DFT results

## Ti2Cu2C [R-3m], on the lattice of Ti2Au2C
HSE06 results
calculated band gap: 0.0 eV

## TiWGe2Si2 [C2]
MS-B86bl results
calculated band gap: 0.0 eV

## orthorhombic cesium rubidium palladium fluoride (CsRbPdF4) [No. 47]
PBEsol results
calculated band gap: 1.8 eV

## B4 MgSe
HSE06 results
calculated band gap: 3.6 eV
measured: MgSe (zinc blende, F-43m): band gap 4.05 eV (300 K)

## hexagonal zinc phosphide (ZnP2) [No. 194], lattice fixed to that of HgP2
HSE06 results
remark: doubtful: it relaxed to a cell whose proportions differ from the given one's by over 8%
calculated band gap: 0.0 eV
measured: unstrained ZnP2 (P41212): band gap 2.14 eV (300 K, indirect absorption edge)

## tetragonal SnB2Se4 [No. 97]
PBEsol results
calculated band gap: 1.6 eV

## cubic BaSrAgBi intermetallic [No. 216], (111) plane strained biaxially by +4.5%
SCAN results
calculated band gap: 0.2 eV

## Ca3ZnO4 [Cmmm]
HSE06 results
calculated band gap: 4.5 eV

## tetragonal Pt3CuAl2 intermetallic [No. 123]
vdW-DF3-opt1 results
calculated band gap: 0.0 eV

## Li2RaSiSe4 [I-42m]
HSE06 results
calculated band gap: 3.0 eV

## tetragonal scandium aluminum nitride (ScAlN2) [No. 123], external pressure of 4.5 GPa
HSE06 results
calculated band gap: 1.8 eV

## tetragonal TaW2Mo3 intermetallic [No. 123]
TPSS results
calculated band gap: 0.0 eV

## tetragonal YZr2Pt2Rh intermetallic [No. 107]
PBEsol+DMFT results
calculated band gap: 0.0 eV

## monoclinic Zn4Au4MgLiBa2 [No. 12]
HSE06 results
calculated band gap: 0.0 eV

## monoclinic Cd2Pb2S3Te [No. 6], under uniaxial strain of +1.5% in the [010] direction
HISS results
calculated band gap: 2.0 eV

## monoclinic calcium hafnium zirconium nitride (Ca3Hf2ZrN6) [No. 12]
PBEsol results
calculated band gap: 0.4 eV

## HgZnTe2 [P-4m2]
evGW@r²SCAN results
calculated band gap: 1.0 eV

## monoclinic lutetium tantalum sulfide (LuTaS4) [No. 15], under uniaxial strain of +0.5% in the [001] direction
HSE06 results
calculated band gap: 1.2 eV

## cubic AlRhPdZn intermetallic [No. 216]
LDA (VWN) results
calculated band gap: 0.0 eV

## MgPd5 [Cmmm], +2.4% biaxial strain in the (001) plane, other dimensions held
HSE06 results
calculated band gap: 0.0 eV

## monoclinic Sr3NF3 [No. 11]
MS1 results
calculated band gap: 2.0 eV

## hexagonal ScTa3Zr2 intermetallic [No. 189]
HSE06 results
calculated band gap: 0.0 eV

## orthorhombic Cs2P2SO5 [No. 44]
HSE06 results
calculated band gap: 5.5 eV

## tetragonal CuAg intermetallic [No. 129]
r2SCAN results
calculated band gap: 0.0 eV